First-principles data

We ran r²SCAN on Ge5 N8 Si1 (Pm) and found that its theoretical widest gap near the Fermi level is 3.070 eV and its theoretical gap between filled and empty levels is 3.070 eV.
We ran vdW-DF-cx on a neutral vacant tellurium site (site 1 of 2) in S1 Se3 Te2 Zn6 (P3m1) (calculated in a cell of 36 atoms) and found that its theoretical widest gap near the Fermi level is 0.355 eV and its theoretical gap between filled and empty levels is 0.355 eV.
When a fluorine dopant on an oxygen site in anti-CdCl2-type Cs2O (14.3% F-doped, under +2% (0001) epitaxial strain) is calculated with HSE (remark: doubtful: the k-mesh, or the interpolation on it, may be too coarse), the theoretical widest gap near the Fermi level is 0.875 eV and the net spin moment of the cell is 1 μB. Experiment gives Cs2O (R-3m) a band gap of 2.0 eV (n-type).
When SnGe3Se3Te (Pm) is calculated with DFT-LDA, the theoretical widest gap near the Fermi level is 0.438 eV and the theoretical gap between filled and empty levels is 0.438 eV.
We ran AM05 on Ge3 Si5 (Pm) and found that its theoretical widest gap near the Fermi level is 0.548 eV and its theoretical gap between filled and empty levels is 0.548 eV.
When a germanium dopant on a gallium site (site 2 of 3) in Al1 Ga3 O6 (R3) (8.33% Ge substitution) is calculated with GGA-PBEsol, the theoretical widest gap near the Fermi level is 2.879 eV and the theoretical gap between filled and empty levels is 0.000 eV. In experiments on Al0.5Ga1.5O3 (alloy, monoclinic beta, C2/m), the band gap is 5.15 eV (film, XPS energy loss onset).
When Mo1 Na2 O4 (Fd-3m) is calculated with HSE03, the theoretical widest gap near the Fermi level is 5.702 eV and the theoretical gap between filled and empty levels is 5.702 eV. Experimentally, it has an optical gap of 4.57 eV (absorption edge from [F(R)hv]^2 plot, UV-Vis diffuse reflectance).
When Si (P-1) is calculated with SCC-DFTB (tight binding), the theoretical widest gap near the Fermi level is 1.143 eV and the theoretical gap between filled and empty levels is 1.143 eV. In experiments on Si (phase not stated), the band gap is 1.12 eV (indirect, intrinsic).
When a neutral chromium-on-gold antisite in Au1 Cr1 O2 (C2/m) (calculated in a cell of 32 atoms) is calculated with HSE, the theoretical widest gap near the Fermi level is 0.822 eV, the theoretical gap between filled and empty levels is 0.822 eV, the net spin moment of the cell is 5 μB and the largest spin moment on one atom is 3.140 μB.
When H4MgZnO4 (C2/m) is calculated with DFT-LDA, the theoretical widest gap near the Fermi level is 2.831 eV and the theoretical gap between filled and empty levels is 2.831 eV.
When antimonselite (Sb2Se3) is calculated with PBE+D3(BJ), the theoretical widest gap near the Fermi level is 0.901 eV and the theoretical gap between filled and empty levels is 0.901 eV. As measured, it has a band gap of 1.2 eV (orthorhombic).
When a neutral arsenic-on-antimony antisite (site 3 of 3) in Al2 As1 Sb1 (P1) (calculated in a cell of 24 atoms) is calculated with HSE, the theoretical widest gap near the Fermi level is 1.593 eV and the theoretical gap between filled and empty levels is 1.593 eV.
When Cd1 O3 Zn2 (P6_3mc) is calculated with LAK, the theoretical widest gap near the Fermi level is 0.702 eV and the theoretical gap between filled and empty levels is 0.702 eV.
When 2H-SiC (P6_3mc) (-0.75% biaxial strain in the (0001) plane) is calculated with RPBE, the theoretical widest gap near the Fermi level is 2.243 eV and the theoretical gap between filled and empty levels is 2.243 eV. Measurements on unstrained SiC (2H, P63mc) find a band gap of 3.3 eV.
We ran DFT-LDA on demicheleite-(Br) (BiSBr) and found that its theoretical widest gap near the Fermi level is 1.719 eV and its theoretical gap between filled and empty levels is 1.719 eV. Measurements on it find a band gap of 1.95 eV (experimental value quoted from Springer Materials).
When a neutral chlorine-on-bromine antisite in Br1 Cl1 Cs2 (P4/mmm) (calculated in a cell of 32 atoms) is calculated with HSE06@PBE, the theoretical widest gap near the Fermi level is 5.799 eV and the theoretical gap between filled and empty levels is 5.799 eV.
We ran PBE0@PBE on Al2 As1 Ga2 P3 (Pm) and found that its theoretical widest gap near the Fermi level is 2.595 eV and its theoretical gap between filled and empty levels is 2.595 eV.
We ran HSE06@PBE on Bi2 O9 Si3 (P6_3/m) and found that its theoretical widest gap near the Fermi level is 4.863 eV and its theoretical gap between filled and empty levels is 4.863 eV.
When a selenium dopant on a nitrogen site (next to 6 Al) in Al3 Ga1 N4 (Pm-3m) (1/16 substitution) is calculated with DFT-LDA, the theoretical widest gap near the Fermi level is 1.239 eV and the theoretical gap between filled and empty levels is 0.000 eV. As measured, Al3 Ga1 N4 (alloy, P63mc) has a band gap of 5.2 eV (film, doped, 295 K, photoluminescence).
When a neutral vacant strontium site in Fe2 Hf1 O6 Sr1 (R3) (calculated in a cell of 40 atoms) is calculated with r²SCAN, the theoretical widest gap near the Fermi level is 0.879 eV and the theoretical gap between filled and empty levels is 0.879 eV.
We ran GGA-PBE on a neutral aluminum interstitial in wurtzite AlN (P6_3mc) (36-atom supercell at +1% (0001) epitaxial strain) and found that its theoretical widest gap near the Fermi level is 1.845 eV and its theoretical gap between filled and empty levels is 0.000 eV. In the lab, undoped AlN (P63mc) shows a band gap of 6.0 eV (direct).
We ran optB88-vdW on a neutral Ge-on-Sb antisite (site 1 of 2) in hexagonal GeSb4Te7 (P-3m1) (36-atom cell) and found that its theoretical widest gap near the Fermi level is 0.329 eV and its theoretical gap between filled and empty levels is 0.000 eV. Experiment gives GeSb4Te7 (amorphous) an optical gap of 0.5 eV (film, optical transmission).
We ran PBE+D3(BJ) on a neutral vacant selenium site (site 3 of 3) in Ga4 S1 Se3 (P3m1) (calculated in a cell of 32 atoms) and found that its theoretical widest gap near the Fermi level is 0.357 eV and its theoretical gap between filled and empty levels is 0.357 eV.
When Ge17 Sb1 Si15 Sn3 (R3m) is calculated with r²SCAN, the theoretical widest gap near the Fermi level is 0.227 eV and the theoretical gap between filled and empty levels is 0.000 eV.
We ran PBE0@PBE on a nitrogen dopant on an oxygen site (site 2 of 5) in Ge1 O4 Si1 (C2) (1/24 substitution) (remark: doubtful) and found that its theoretical widest gap near the Fermi level is 3.621 eV.
We ran DFT-LDA on a magnesium dopant on a zinc site in Ga1 In1 O4 Zn1 (R3m) (1/4 substitution) and found that its theoretical widest gap near the Fermi level is 1.326 eV and its theoretical gap between filled and empty levels is 1.326 eV. Experiment gives undoped Ga1 In1 O4 Zn1 (R-3m) a band gap of 3.27 eV (powder, optical gap).
When a cadmium dopant on a scandium site in Ga1 N3 Sc2 (Cmc2_1) (1/12 substitution) is calculated with GGA-PBEsol, the theoretical widest gap near the Fermi level is 1.372 eV and the theoretical gap between filled and empty levels is 0.000 eV.
We ran r2SCAN+D4 on Al1 In3 N4 (Pm) and found that its theoretical widest gap near the Fermi level is 0.742 eV and its theoretical gap between filled and empty levels is 0.742 eV.
We ran r²SCAN on Si substituting for B (site 1 of 2) in GaB2As3 (P3m1) (1 in 8) and found that its theoretical widest gap near the Fermi level is 0.265 eV and its theoretical gap between filled and empty levels is 0.000 eV.
When N2 Si1 Zn1 (P3m1) is calculated with PBE0@PBE, the theoretical widest gap near the Fermi level is 2.778 eV and the theoretical gap between filled and empty levels is 2.778 eV.
When an arsenic dopant on an antimony site in rosiaite-type CaSb2O6 (1/16 substitution) is calculated with HSE06@PBE, the theoretical widest gap near the Fermi level is 4.803 eV and the theoretical gap between filled and empty levels is 4.803 eV. In experiments on undoped CaSb2O6 (layered structure, P-31m), the band gap is 3.6 eV.
We ran HSE06@PBE on N substituting for O (4-fold site) in MgCdSn2O6 (R3) (16.7% N) (remark: doubtful) and found that its theoretical widest gap near the Fermi level is 1.569 eV.